Experimentally, bulk V2O5 (Pmmn) has an optical gap of 2.31 eV (powder, diffuse reflectance). With HSEsol, we obtain for the (100) facet of shcherbinaite (V₂O₅) (film 3.5 angstroms in thickness) a calculated band gap E_g of 4.03 eV.
Calculations on the point defect v_Na⁰ (site 1 of 2) in Na₂TlBiI₆ (R3, #146) (30-site supercell, all Δμ = 0 relative to the elemental phases) with r2SCAN yield a defect formation enthalpy ΔH_f of 3.58 eV.
Calculations on the (101̄0) facet of YbAuSb (P6₃mc, #186) (film 16.1 angstroms in thickness) with r2SCAN+D4+SOC (remark: doubtful: it includes the strain energy of another functional's geometry) yield a surface energy of 1.06 J/m².
With PBEsol, we obtain for the point defect v_Nb⁰ (site 1 of 2) in body-centered tetragonal NbO₂ (I4₁/a, #88) (supercell size: 48 atoms, chemical potential limit: O-rich) a defect formation enthalpy ΔH_f of -5.16 eV.
As measured, InSb (F-43m) has a band gap of 0.17 eV (sphalerite, 300 K, direct). Calculations on zinc-blende InSb (F-43m) with HSE06 yield a calculated largest gap near E_F of 0.430 eV and a calculated gap between the highest occupied and lowest unoccupied levels of 0.430 eV.
With HSE06+D3(BJ), we obtain for a neutral Cl vacancy in AlSCl (P21/m) (48-atom cell) a calculated largest gap near E_F of 2.254 eV, a calculated gap between the highest occupied and lowest unoccupied levels of 2.254 eV, a cell spin magnetic moment of 1 μB and a largest atomic spin magnetic moment of 0.288 μB.
Calculations on the point defect La_Ca in CaYPd₆ (P4/mmm, #123) (substituted fraction x = 1/4) with r2SCAN+SOC yield a near-Fermi-level density of states (DOS, window half-width ≈ 0.4 eV) of 0.603 states/eV per atom.
With HSE06, we obtain for Fe₅Ni (C2/m, #12) (remark: not the ground state) a near-Fermi-level density of states (DOS, window half-width ≈ 0.2 eV) of 0.365 states/eV per atom, a DOS spin polarization near E_F of -49.87 % and a largest atomic spin magnetic moment of 2.956 μB.
With r2SCAN, we obtain for MoNi₇ (Amm2, #38) a near-Fermi-level density of states (DOS, window half-width ≈ 0.4 eV) of 1.385 states/eV per atom.
Calculations on the (100) surface of CdZn2SeTe2 (I-4m2) (4.3 Å film) with HSEsol yield a calculated band gap E_g of 2.57 eV.
With MACE-MPA-0 (machine-learned potential), we obtain for the (100) facet of ScSeS (P2₁, #4) (film 7.4 angstroms in thickness) (remark: doubtful: the cells may differ in a second way, such as a distortion that only some of them made, so their differences needn't come from the stated change) a surface energy of 0.44 J/m².
With r2SCAN, we obtain for Ti3Pd7 (C2/m) a near-Fermi-level density of states (DOS, window half-width ≈ 0.2 eV) of 0.675 states/eV per atom.
Calculations on the point defect Ta_As⁰ (next to 1 As, 1 Mo, 2 Ta and 1 W) in TaW₂MoAs₆ (Cm, #8) (30-site supercell, all Δμ = 0 relative to the elemental phases) with PBEsol yield a defect formation enthalpy ΔH_f of 2.10 eV.
Calculations on a neutral Ga vacancy (site 5 of 8) in Ga8P7As (P1) (32-atom cell) with LDA (remark: doubtful) yield a cell spin magnetic moment of 0.001 μB and a largest atomic spin magnetic moment of 0.000 μB.
With r2SCAN, we obtain for Mn₂FePdNi₂ (P4mm, #99) a mean atomic volume of 12.9 Å3/atom.
Calculations on the point defect Srᵢ⁰ in Sr₂YRh₄Sb₃ (P4̄m2, #115) (30 atoms per supercell) with r2SCAN+SOC (remark: doubtful: the average over energy may be far from the value at the Fermi level itself, and can even change the other way) yield a near-Fermi-level density of states (DOS, window half-width ≈ 0.4 eV) of 0.545 states/eV per atom.
Calculations on the (101) facet of Sc₃RhAu₂ (P4/mmm, #123) (film 9.4 angstroms in thickness) with HSE06 (remark: doubtful) yield a near-Fermi-level density of states (DOS, window half-width ≈ 0.2 eV) of 0.547 states/eV per atom.
With r2SCAN+SOC, we obtain for the (100) facet of Ti₃MoN₂ (C2/m, #12) (film 8.5 angstroms in thickness) a surface energy of 1.77 J/m².
Calculations on the (010) surface of Au2Sn2Sb (Cmc21) (18.8 Å film) with PBEsol yield a surface energy of 0.56 J/m².
With LDA, we obtain for the (001) facet of ScSbO₄ (P2₁/c, #14) (film 5.3 angstroms in thickness) a CBM depth below vacuum of 4.88 eV.
Calculations on Cd₂CuP₂O₈ (P1̄, #2) with TM yield a net spin moment of 0.08 μ_B/atom.
Calculations on the (110) facet of MgGa₂ (I4/mmm, #139) (film 10.7 angstroms in thickness) with HSE06 (remark: doubtful: it includes the strain energy of another functional's geometry) yield a surface energy of 0.59 J/m².
With HSE06, we obtain for the point defect v_Zr⁰ (20-fold site) in Zr₃Pd₂Zn₇ (C2/m, #12) (36 atoms per supercell) a near-Fermi-level density of states (DOS, window half-width ≈ 0.4 eV) of 0.679 states/eV per atom.
Calculations on the (110) surface of HfZrMoIr (F-43m) (6.9 Å film) with MACE-MPA-0 (machine-learned potential) yield a surface energy of 2.21 J/m².